DFT results

TiTaC [P3m1] was studied in r2SCAN, where its volumetric mass density equals 9.93 g/cm^3, its cohesive energy Ec equals 7.44 eV/atom and its total density of states (TDOS) at EF equals 0.658 per eV per atom.
Within HSE06, PrInO3 [Pnma] (remark: 4f levels left out) is found to have a calculated energy gap of 4.2 eV.
Ba2ZnSe3 [Pnma, no. 62] was studied in the study of doping limits (r2SCAN+rVV10, against HSE06's band edges), where its depth of the n-type pinning level below the bottom of the conduction band equals 0.32 eV and its p-type Fermi-level pinning energy above the valence-band maximum equals -0.14 eV.
Within r2SCAN, Sm3Ga4 [Immm] (remark: 4f moments left out; the magnetic order is undecided) is found to have a maximum atomic magnetic moment μ_max of 0.13 μB, a volume magnetization μ0M of 0.05 T and a magnitude of the spin polarisation P at the Fermi energy of 24 %.
Within learned potential, on a structure that it relaxed and DFT didn't, Li4Pd3Ga(0001) surface [R3m, no. 160] (slab: large) is found to have an E_ads(H) from an ML potential on its own relaxed geometry without DFT relaxation of -0.43 eV, an E_ads(S) from an ML potential on its own relaxed geometry without DFT relaxation of -2.37 eV and an adsorption energy of H relative to that of S from a machine-learned potential, on a structure relaxed with that potential rather than DFT of 1.94 eV.
Within r2SCAN, the (20-1) surface of Sr3MgSn3 [C2/m] is found to have a r2SCAN-calculated energy of nondissociative adsorption of NH3 of -0.79 eV.
Within r2SCAN, UNiIr(110) surface [Imma, no. 74] is found to have a F adsorption energy (r2SCAN) of -2.197 eV.
Within r2SCAN, interstitial P in Zr2TiC2 [C2/m, no. 12] is found to have a binding energy of an extra phosphorus atom to the host lattice of 1.49 eV, a ΔV on adding one P atom of 13.3 Å^3 and a change in the cell's net magnetic moment due to a single phosphorus interstitial of 0.00 μB.
Within r2SCAN, CeIr3 [R-3m, no. 166] (remark: the magnetic order is undecided) is found to have a magnetic moment of 0.0 μB/atom.
CsLa2CuSe4(110) surface [Cmcm, no. 63] was studied in r2SCAN+rVV10, where its surface energy γ equals 0.6 J/m².
NaBa3TaO6 [R-3c, no. 167] was studied in HSE06, where its volume equals 17 Å³/atom.
Within r2SCAN+rVV10, SiTeS [P2_1/c, no. 14] is found to have a rigidity modulus of 7 GPa and a tensile modulus of 18 GPa.
Within r2SCAN+DMFT at 600 K, paramagnetic, Ca3Ni2O7 [Cmc2_1, no. 36] (double counting: following, kelvin: 600) is found to have a largest persistent on-site moment along one axis in the paramagnetic DMFT solution of 0.04 μB and a largest equal-time local moment along one axis in DMFT of 1.18 μB.
zincochromite (zinc chromite) was studied in r2SCAN, where its maximum atomic magnetic moment μ_max equals 2.40 μB, its volume magnetization μ0M equals 0.00 T and its energy by which FM order is favored over the best competing order equals -38 meV per magnetic atom.
Sr2NiMoO6 (strontium nickel molybdate) [C2/m, no. 12] was studied in HSE06, where its calculated energy gap equals 3.6 eV. Measurements on Sr2NiMoO6 (I4/m) find a band gap of 2.1 eV (nanostructure, optical absorption).
A neutral S monovacancy in Pd8In2S [P4/mmm, no. 123] was studied in r2SCAN, where its change in net spin moment caused by a single vacancy equals 0.00 μB.
A neutral Te monovacancy in Ag2HgSiTe2S2 [C2, no. 5] (tellurium chemical potential at its upper limit) was studied in r2SCAN+rVV10, where its defect formation energy equals 1.5 eV.
Within PBEsol, a neutral N vacancy in rock-salt TiN [Fm-3m] (N-rich) is found to have a defect formation energy of 2.8 eV.
A (101) slab of ZnIn2Te4 (zinc indium telluride) [I-4, no. 82] was studied in r2SCAN+rVV10, where its surface energy γ equals 0.5 J/m².
Within r2SCAN, Cu13Ge2 [P-1, no. 2] is found to have a rigidity modulus of 46 GPa and a tensile modulus of 124 GPa.
La3AlO [Pm-3m, no. 221] was studied in r2SCAN+rVV10, where its rigidity modulus equals 42 GPa and its tensile modulus equals 106 GPa.
Within r2SCAN, La3Ru2Sn3 [Cmcm, no. 63] is found to have a volumetric mass density of 7.67 g/cm^3, an energy relative to competing phases of 109 meV/atom, a cohesive energy Ec of 4.84 eV/atom and a total density of states (TDOS) at EF of 0.77 per eV per atom.
The (100) surface of Ru2NbAl [Fm-3m] was studied in r2SCAN+rVV10, where its work function Φ equals 3.7 eV.
Within r2SCAN, Ti3GeN [Cmcm, no. 63] is found to have a rigidity modulus of 107 GPa and a tensile modulus of 267 GPa.